Computed values

When Cu2O (cuprite, Pn-3m) is measured, the band gap is 2.2 eV. According to DFT-HSE06, cubic Cu2O (red copper oxide) (Fd-3m) has a calculated E_g (direct) of 2.649 eV.
According to DFT-PBEsol, orthorhombic intermetallic BaSrCa2Sn2 (Pmn21) has a calculated bandgap energy of 0.24 eV.
According to MACE-MPA-0 (machine-learned potential), Li2CdGeSe2Te2 (Fmm2) has a lowest optical-branch frequency at the BZ center (negative for an imaginary mode) of 41.38 cm-1.
Experiment gives BN (hexagonal (layered), P63/mmc) a smallest direct gap of 6.42 eV (film, 300 K, photocurrent excitation spectroscopy). At the DFT-HSE06 level, h-boron nitride (P63/mmc) (P = 4 GPa) shows a calculated E_g (direct) of 5.779 eV.
According to DFT-PBEsol, trigonal rubidium yttrium tin bromide (RbYSnBr6) (P312) (remark: without LO-TO splitting) has a top zone-centre optical mode of 194 cm-1.
At the DFT (LDA) level, Sc2SnS4 (C2/m) shows a formation enthalpy of -1.59 eV atom⁻¹.
According to MVS, rhombohedral strontium chromium fluoride (SrCrF6) (R-3) has a largest local magnetic moment (spin contribution) of 2.011 Bohr magnetons.
According to DFT-HSE06, tetragonal silver zinc chloride (Ag2ZnCl4) (I-42m) has a formation enthalpy of -0.91 eV atom⁻¹.
According to rVV10, triclinic gold gallium selenide (AuGaSe2) (P1) has a B_0 of 25 GPa.
According to PBEsol+DMFT, Ba2RuGaO6 (Fm-3m) (remark: not the ground state) has a largest long-lived d-shell local moment in the paramagnetic state of 2.333 Bohr magnetons and a largest instantaneous d-electron local moment of 2.655 Bohr magnetons.
At the DFT-PBEsol level, hexagonal intermetallic Ru4RhAl (P-6m2) shows a N(E) within ~0.2 eV of E_F of 0.985 states/eV per atom, a polycrystalline shear modulus in the Voigt-Reuss-Hill approximation of 149.2 GPa, a polycrystalline Young's modulus (Hill) of 381.1 GPa, a C11 of 487.5 GPa, a C12 of 186.6 GPa and a C13 of 169.0 GPa.
In the lab, unstrained SiO2 (P41212) shows a = 4.979, c = 6.95 Å (301 K, diffraction). In the lab, unstrained SiO2 (cristobalite, P41212) shows a density of 2.3 g/cm³ (listed as specific gravity). At the DFT-HSE06 level, α-cristobalite silicon(IV) oxide ((001) biaxial strain, ε = +0.5%) shows an a-axis length of 5.102 Å, a c-axis length of 7.099 Å, a volumetric mass density of 2.160 g/cc, an average nearest-neighbor distance of 1.609 Å, a smallest first-neighbour distance of oxygen of 1.609 Å and a first-shell O bond distance (max.) of 1.609 Å.